Calculated properties

crystal	symmetry	system	expt.	method	remark	result
MnRuCo2Pt2Ni2	P4/mmm	-3.6% biaxial strain in the (001) plane, other dimensions held	-	DFT (r2SCAN)	-	density of states within about 0.4 eV of the Fermi energy 0.724 states/eV per atom; spin polarization near the Fermi level -8.68 %; maximum atom-resolved spin moment 3.513 μ_B; strain-induced change in total energy 54.48 meV/atom; mean in-plane normal stress in the tension-positive convention -20.98 GPa
CaGeHgSb₂	P6̄m2, #187	biaxial ε_∥ = -2.4%, (0001) plane	-	DFT (r2SCAN)	-	density of states within about 0.2 eV of the Fermi energy 0.428 states/eV per atom; strain-induced change in total energy -3.127 meV/atom; mean in-plane normal stress in the tension-positive convention -0.154 GPa
B₂FeNi	Pmc2₁, #26	ε_[010] = +0.8%, uniaxial	-	DFT (PBEsol)	-	strain-induced change in total energy 0.592 meV/atom; uniaxial stress (+ tensile, − compressive) 3.077 GPa
cubic Laves phase Cu₂Mg	-	-2.25% biaxial strain in (111), no Poisson relaxation	-	DFT (PBE)	-	density of states within about 0.2 eV of the Fermi energy 0.407 states/eV per atom
low quartz (silica)	-	-	volume = 12.56 Å³/atom (298 K, diffraction)	non-SCC DFTB (tight binding)	-	average volume per atom 12 Å³ per atom
Hf₂N₂S	Immm, #71	-	-	DFT (PBEsol)	-	average volume per atom 16 Å³ per atom
BrCs₂F	P4/mmm, #123	-	-	PET-MAD-S 1.6 (machine-learned potential)	-	formation enthalpy -2.4 eV per atom
CuF₄P	Cmmm, #65	under 8 GPa	-	DFT (PBEsol)	-	density of states within about 0.2 eV of the Fermi energy 0.433 states/eV per atom; spin polarization near the Fermi level -62.74 %; maximum atom-resolved spin moment 0.171 μ_B
magnesium sulfide	P3m1, #156	biaxial ε_∥ = +2%, (0001) plane	-	HSE06@PBE	-	calculated E_g 4.1 eV
Ge2MoCrTe6	-	sheet	-	DFT (PBE)	-	EA 4.8 eV
AgLiS	Cmcm, #63	-	-	DFT-LDA	-	bulk modulus K 25 GPa
GaInMgO₄	R3m, #160	with the lattice vectors of CdInGaO₄	-	DFT (PBEsol)	-	average distance from each atom to its closest neighbor 2.053 angstrom; mean distance d_avg of the 4 nearest atoms from the Mg site 2.055 angstrom
As₄Ge₃	I4̄3d, #220	+1.6% biaxial strain in (001), no Poisson relaxation	-	SevenNet-l3i5+D3(BJ) (machine-learned potential)	without LO-TO splitting	highest phonon wavenumber at q = 0 (without LO–TO splitting) 233 cm⁻¹
ordered Ta₀.₂₅Nb₀.₇₅N	Pmm2, #25	biaxial ε_∥ = +4.5%, (001) plane	-	SCAN	-	strain-induced change in total energy 93.74 meV/atom; mean in-plane normal stress in the tension-positive convention 28.92 GPa
ordered InP₀.₅Sb₀.₅	P4̄m2, #115	-	-	DFT (r2SCAN)	-	lowest q = 0 optical phonon frequency ν_opt (minus sign if imaginary) 50.61 cm⁻¹
L12 FePd₃	-	-	bulk modulus = 183 GPa (atomically ordered cubic (Cu3Au type), high-pressure powder neutron diffraction)	DFT (PBE)	-	bulk modulus K 169 GPa